YAB (YAl3(BO3)4) [R32, rhombohedral] was studied in PBE, Reuss's bound, as under hydrostatic pressure, where its K_0 equals 176 GPa. Within optB86b-vdW, Cs2Cd3Te4 [Ibam, orthorhombic] is found to have an average volume per atom of 37.9 A^3/atom. When it is measured, the volume is 37.08 Å³/atom (diffraction). Within optB86b-vdW, MAX-phase Ti2GaN is found to have an elastic modulus C33 of 288 GPa, an elastic modulus C44 of 126 GPa and an elastic modulus C66 of 114 GPa. K3GdF6 [P21/c] was studied in vdW-DF-cx, where its unit-cell parameter a equals 6.365 Å, its lattice constant b equals 6.641 Å, its c lattice constant equals 11.019 Å and its β equals 124.31 degrees. When it is measured, a = 6.376, b = 6.592 Å (single crystal, single-crystal X-ray diffraction, on the paper's own axes). cubic Laves phase HoRh2 was studied in revPBE, where its formation enthalpy equals -0.74 eV atom⁻¹. K4Nb6O17 [Pna21, orthorhombic] was studied in r²SCAN, where its formation enthalpy equals -2.82 eV atom⁻¹. Within BEEF-vdW, Sr(NO3)2 [Pa-3] is found to have a computed direct band gap of 3.82 eV. orthorhombic bixbyite Mn2O3 was studied in vdW-DF-cx, where its formation enthalpy equals -1.73 eV atom⁻¹. Measurements on Mn2O3 (Pbca) find a formation enthalpy of -958 kJ/mol (orthorhombic). bixbyite Sc2O3 was studied in PBE+D3, where its unit-cell parameter a equals 9.828 Å. In the lab, Sc2O3 (Ia-3) shows a = 9.845 Å (cubic). demicheleite-(I) (BiSI) [Pnma, orthorhombic] was studied in r²SCAN+D3, where its unit-cell parameter a equals 8.610 Å, its lattice constant b equals 4.174 Å and its c lattice constant equals 10.370 Å. Measurements on it find a = 8.46, b = 4.14, c = 10.15 Å (diffraction, on the paper's own axes). Within r²SCANh, Rb5Li6B11O22 [C2, monoclinic] is found to have a computed VBM–CBM gap of 5.85 eV. MoBr3 [Pmmn] was studied in rVV10 (remark: in its own antiferromagnetic order), where its magnetic moment per atom equals 0.00 Bohr magnetons per atom. rutile MnF2 was studied in GGA-PBE, where its ε_s equals 9.5. Within r²SCAN+rVV10, SmScO3 [Pnma, orthorhombic] is found to have an aggregate shear modulus of 91.0 GPa, an effective isotropic Young modulus Y of 234 GPa, a ν (polycrystalline) of 0.286, an elastic modulus C11 of 318 GPa, an elastic modulus C12 of 124 GPa and an elastic modulus C13 of 137 GPa. alpha-Cd3P2 was studied in r²SCAN0, where its formation enthalpy equals -0.19 eV atom⁻¹. As measured, Cd3P2 (P42/nmc) has a formation enthalpy of -113 kJ/mol (298 K). Ca2AlNbO6 [P21/c, monoclinic] was studied in RPBE (remark: of the electrons alone, at long wavelengths), where its optical refractive index equals 2.14 and its birefringence equals 0.0178.